DFT results

formula; symmetry; system; method; remark; result; measured
LiSbO2; P3m1; at 1 GPa; r2SCAN+rVV10; doubtful: it relaxed to a cell whose proportions differ from the given one's by over 8%; average electron effective mass 0.89 m₀; -
GeSb2Te4; -; 2D sheet, uniaxial Δa/a0 = +4% at fixed transverse dimensions, with a the shortest lattice vector; DFT-PBE; doubtful: the gap is so narrow that the bands may be crossed or inverted; theoretical lowest direct band-gap energy E_dir 0.320 eV; -
Sr3Ru2O7; I4/mmm; -3% uniaxial strain along [110]; DFT-PBEsol; -; average volume per atom 13 A^3/atom; unstrained Sr3Ru2O7 (I4/mmm): volume = 12.96 Å³/atom (diffraction)
BaMnP2O8; P-3m1; -; PBE+U; -; average volume per atom 14 A^3/atom; -
Li3As; P6/mmm; -; DFT-HSE06; -; theoretical lowest direct band-gap energy E_dir 1.881 eV; -
Ba2ZrPbO6; Fm-3m; +2% biaxial strain in the (111) plane; TPSS; -; average volume per atom 16 A^3/atom; -
AlGaInN3; #36; ε_biax = +0.5% in the (010) plane; CHGNet 0.3.0 (machine-learned potential); -; average volume per atom 13 A^3/atom; -
Pb2SeTe; #166; ε_biax = +0.5% in the (0001) plane; DFT-PBE; -; average volume per atom 33 A^3/atom; -